formula & symmetry & system & theory & result & measured \\
\hline
hexagonal GaTe & - & - & hybrid DFT (HSE06) & p-type Fermi surface complexity factor calculated with the HSE06 hybrid functional 1.4; m$_h$* in the lightest direction (HSE06) 0.13 m_0; largest principal hole effective mass (HSE06) 0.65 m_0; HSE06 minimum direct VB1–VB2 splitting near the VBM 0.76 eV; assured HSE06 complexity factor for holes 1.4; assured valence-band density of states effective mass at the HSE06 level 0.34 m_0 & - \\
LaCuSe$_2$ (lanthanum copper selenide) & P2$_1$/c, monoclinic & - & DD-RSH-CAM with spin-orbit coupling & calculated band-gap energy 1.8 eV & - \\
CuHgSeI & Pbam & - & DFT (r2SCAN) & r2SCAN high-frequency relative permittivity 7.77 & - \\
MgBeSe2 & I-42d & - & r²SCAN+rVV10 & shear elastic modulus 30 GPa; tensile modulus 77 GPa & - \\
Cu$_4$TiTe$_4$ (copper titanium telluride) & I$\bar{4}$2m, tetragonal & - & DFT (r2SCAN) & atomic volume 24 Å^3/atom & - \\
Ag4Au3 & Immm & - & Ziman's formula (on r²SCAN's electron-phonon coupling, with PBEsol's spin-orbit correction) & d ln ρ$_e$-ph/dT at T = 300 K (r2SCAN, SOC-corrected where applicable) 0.344 % per K & - \\
SrRh$_{12}$B$_6$ (strontium rhodium boride) & R$\bar{3}$m, rhombohedral & - & DFT (r2SCAN) & r2SCAN electron-phonon resistivity at 300 K in the lowest-resistivity direction, including any SOC correction 43.91 micro-ohm cm & - \\
SiTeS & P$\bar{1}$, triclinic & temperature: 600, bands: hse06, carriers: holes, doping: 19 & AMSET without the carriers' screening of phonons (r²SCAN's bands fitted to HSE06's, with spin-orbit coupling) & AMSET-calculated hole mobility μ$_h$ at 600 K 4 cm² V⁻¹ s⁻¹; μ$_h$ (AMSET, 600 K, second-best axis) 4 cm² V⁻¹ s⁻¹; relative contribution of polar optical phonons to hole scattering in the pure crystal at 600 K 65 %; hole POP scattering rate at 600 K (undoped crystal) 129.5 per ps; AMSET-calculated mobility at 600 K for a hole concentration of 10¹⁹ cm⁻³ 2 cm² V⁻¹ s⁻¹; σ (p = 10¹⁹ cm⁻³, 600 K, AMSET) 4 S/cm & - \\
Re-Ni compound ReNi$_2$ & Immm, orthorhombic & (001) surface, no spin & DFT (r2SCAN) & surface energy σ 2.6 J/m² & - \\
Y4NiGa3 & Pmm2 & - & DFT (r2SCAN) & atomic volume 23 Å^3/atom & - \\
InS (indium sulfide) & P6$_3$/mmc, hexagonal & - & optB86b-vdW & atomic volume 27 Å^3/atom & InS (Pnnm): volume = 23.29 Å³/atom (diffraction) \\
Ti$_8$C$_4$N$_3$ & C2/m, monoclinic & - & DFT (r2SCAN) & spin polarization P of the electric current (P < 0 for minority spin) 0.00 %; smallest principal plasma frequency 3.31 eV; max. eigenvalue of the ω$_p$ tensor 3.85 eV; ρλ figure of merit 17.7 10⁻¹⁶ Ω m²; minimum ρλ over the transport axes 15.9 10⁻¹⁶ Ω m²; worst-axis ρλ product 19.4 10⁻¹⁶ Ω m² & - \\